Formula	Symmetry	System	Theory	Remark	Result	observed
zircon LuVO<sub>4</sub>	-	under uniaxial strain of +2% in the [110] direction, other dimensions fixed	r2SCAN meta-GGA	-	lowest ω<sub>opt</sub>(Γ) (< 0 if imaginary) 104.1 cm-1; direction-averaged optical dielectric constant 4.097; zero-frequency electronic refractive index (directional average) 2.024	-
InGa<sub>5</sub>Te<sub>3</sub>Se<sub>3</sub>	No. 8	under uniaxial strain of -1% in the [010] direction	PET-OMAD-S+D3(BJ) (machine-learned potential)	-	lowest ω<sub>opt</sub>(Γ) (< 0 if imaginary) 34.38 cm-1	-
InGa<sub>2</sub>AlSb<sub>4</sub> (indium gallium aluminum antimonide)	No. 38	(100)-plane biaxial strain: -1%	DFT (PBEsol)	-	strain-induced change in total energy 1.873 meV/atom; mean biaxial stress (tension positive) -1.011 GPa	-
Rh-Ag-Li compound Rh<sub>4</sub>AgLi	No. 47	[010]–[001] shear strain: +2.4%	DFT (PBEsol)	without LO-TO splitting	highest Γ-point phonon frequency 531 cm-1	-
Ga<sub>5</sub>N<sub>4</sub>P	No. 44	-	DFT (PBEsol)	-	volume 12.8 A^3/atom	-
V-Ni compound V<sub>5</sub>Ni	No. 65	4.5 GPa	PET-OMat-S (machine-learned potential)	without LO-TO splitting	highest Γ-point phonon frequency 303 cm-1	-
NbSe	P-6m2	-	OFR2	-	calculated VBM–CBM gap 0.00 eV	-
CaMgBiI (calcium magnesium bismuth iodide)	No. 166	-	HSE06+D3	-	calculated VBM–CBM gap 1.93 eV	-
TlAl<sub>3</sub>P<sub>4</sub> (thallium aluminum phosphide)	No. 156	-	PET-OMat-S (machine-learned potential)	-	bulk modulus B 72 GPa	-
In2Al2AsSb3	Pmm2	on the lattice of In2Ga2AsSb3	r2SCAN meta-GGA	-	lowest ω<sub>opt</sub>(Γ) (< 0 if imaginary) 43.52 cm-1	-
Hf3ZrSe6Te2	P2/m	-	rVV10	-	bulk modulus B 32 GPa	-
Cs<sub>2</sub>SrMnI<sub>2</sub>Br<sub>4</sub>	No. 139	-	LDA (VWN)	-	magnetic moment 0.50 Bohr magnetons per atom	-
MgCd2S3	P-3m1	+4.5% biaxial strain in the (0001) plane	RS-DDH	-	calculated VBM–CBM gap 1.81 eV	-
MgLaPd<sub>2</sub>Si (magnesium lanthanum palladium silicide)	No. 119	-	r2SCAN meta-GGA	-	D(E) averaged from about 0.2 eV below to about 0.2 eV above E<sub>F</sub> 0.599 states/eV per atom; orientationally averaged unscreened plasma frequency 4.128 eV; intraband plasma frequency ω<sub>p</sub> (E ∥ ab) 4.637 eV; c-axis Drude plasma frequency 2.850 eV; directionally averaged resistivity–mean free path product 14.56 10⁻¹⁶ Ω m²; basal-plane ρλ 11.53 10⁻¹⁶ Ω m²	-
InAl<sub>2</sub>Ga<sub>4</sub>P<sub>4</sub>Sb<sub>3</sub>	No. 8	-	r2SCAN meta-GGA	-	calculated VBM–CBM gap 0.46 eV	-
KCoSe2	R3m	-	HSE06 hybrid DFT	-	CBM effective mass 0.42 m_0	-
Zn2K3RbAs2H2	No. 6	uniaxial strain ε = -2.4% along [001]	SevenNet-l3i5+D3(BJ) (machine-learned potential)	-	strain-induced change in total energy 0.376 meV/atom; stress along the uniaxial loading direction (positive for tension) -0.190 GPa	-
In<sub>2</sub>Si<sub>2</sub>S<sub>3</sub>O<sub>3</sub>	No. 1	under uniaxial strain of +1% in the [001] direction	HSE06 hybrid DFT	without LO-TO splitting	highest Γ-point phonon frequency 883 cm-1	-
LiBeAs (lithium beryllium arsenide)	No. 129	(100)-plane biaxial strain: -3%	DFT (PBEsol)	without LO-TO splitting	highest Γ-point phonon frequency 586 cm-1	-
V-Ga compound V<sub>3</sub>Ga	No. 223	in the unit cell of Nb<sub>3</sub>Ga	AM05	-	D(E) averaged from about 0.2 eV below to about 0.2 eV above E<sub>F</sub> 1.585 states/eV per atom; electron spin polarization in an energy window around E<sub>F</sub> -37.37 %; maximum spin magnetic moment on a single atom 0.528 Bohr magnetons	-
monoclinic WO<sub>3</sub>	No. 14	under uniaxial strain of -3% in the [100] direction	DFT (PBEsol)	-	volume 13.5 A^3/atom	unstrained WO3 (P21/c): volume = 13.22 Å³/atom (diffraction)
HfTiN<sub>2</sub>S	No. 107	(001)-plane biaxial strain: -1%	DFT (PBEsol)	without LO-TO splitting	highest Γ-point phonon frequency 691 cm-1	-
wolframite-type InVO<sub>4</sub>	No. 13	-	HSE06 hybrid DFT	-	calculated VBM–CBM gap 3.04 eV	-
SrCa<sub>2</sub>O<sub>3</sub> (strontium calcium oxide)	No. 164	12 GPa	DSH	-	calculated VBM–CBM gap 6.59 eV	-
Rb<sub>3</sub>NaLiI<sub>5</sub> (rubidium sodium lithium iodide)	No. 44	-	r2SCAN meta-GGA	-	CBM effective mass 0.32 m_0	-
CdHfF6	Fm-3m	-	r2SCAN meta-GGA	-	volume 18.8 A^3/atom	-
Ta-Fe-Ir-Al compound TaFeIrAl	No. 216	-	DFT (PBEsol)	-	lowest ω<sub>opt</sub>(Γ) (< 0 if imaginary) 165.4 cm-1	-
Föppl-structure LiO	-	under uniaxial strain of -1% in the [11-20] direction	DFT (PBEsol)	without LO-TO splitting	highest Γ-point phonon frequency 829 cm-1	unstrained LiO (P63/mmc): highest zone-centre phonon = 790 cm⁻¹ (powder, Raman)
ordered Hg<sub>0.25</sub>Zn<sub>0.75</sub>Te	No. 25	-	DFT (PBEsol)	-	formation energy per atom -0.33 eV atom⁻¹	-
Ti-Ta-W-Ru compound TiTaWRu	No. 99	-	vdW-DF2	-	basal-plane ρλ 9.454 10⁻¹⁶ Ω m²; (ρλ)_c 12.88 10⁻¹⁶ Ω m²	-
Sc-Pd-Ga compound ScPd<sub>2</sub>Ga	No. 123	-	TM	-	D(E) averaged from about 0.2 eV below to about 0.2 eV above E<sub>F</sub> 0.501 states/eV per atom; average v<sub>F</sub> 5.286 10⁵ m/s	-
Sr2MgSb2	Cmc21	-	r2SCAN meta-GGA	-	formation energy per atom -1.13 eV atom⁻¹	-